Calculated properties

KFeO2 [Pbca]
functional: HSEsol
volume: 15.2 Å³/atom
experiment: volume = 15.55 Å³/atom (diffraction)

inverse Heusler CoFe2Ga
functional: r²SCAN+D3
volume: 11.6 Å³/atom
experiment: CoFe2Ga (Fm-3m): volume = 11.99 Å³/atom (diffraction)

BaNiF4 (barium nickel fluoride) [Cmc2_1, orthorhombic]
functional: DFT (LDA)
volume: 13.3 Å³/atom
experiment: volume = 14.59 Å³/atom (296 K, diffraction)

Sr3Ga3TaSi2O14 [P321]
functional: RPBE
volume: 14.1 Å³/atom
experiment: volume = 13.15 Å³/atom (diffraction)

FeSi-type chromium monosilicide
functional: SCAN
volume: 12.2 Å³/atom
experiment: volume = 12.33 Å³/atom (diffraction)

downeyite (selenium dioxide)
functional: revPBE
volume: 19.7 Å³/atom
experiment: volume = 14.58 Å³/atom (139 K, diffraction)

A15 trichromium silicide
functional: r²SCAN+D3
volume: 11.2 Å³/atom
experiment: volume = 11.81 Å³/atom (diffraction)

RbClO3 (rubidium chlorate) [R3m, rhombohedral]
functional: BLYP
remark: it relaxed far from the starting structure
volume: 21.5 Å³/atom
experiment: volume = 17.51 Å³/atom (diffraction)

full-Heusler InNi2Ti
functional: PBE0
volume: 13.9 Å³/atom

BiP2S7Tl2 [C2/c, monoclinic]
functional: revPBE
remark: it relaxed far from the starting structure
volume: 31.6 Å³/atom
experiment: volume = 25.30 Å³/atom (175 K, diffraction)

B2 RuSc
functional: B3LYP
volume: 16.7 Å³/atom
experiment: volume = 16.43 Å³/atom (diffraction)

wurtzite aluminum nitride [P6_3mc, hexagonal]
functional: r²SCANh
volume: 10.3 Å³/atom
experiment: volume = 10.43 Å³/atom (diffraction)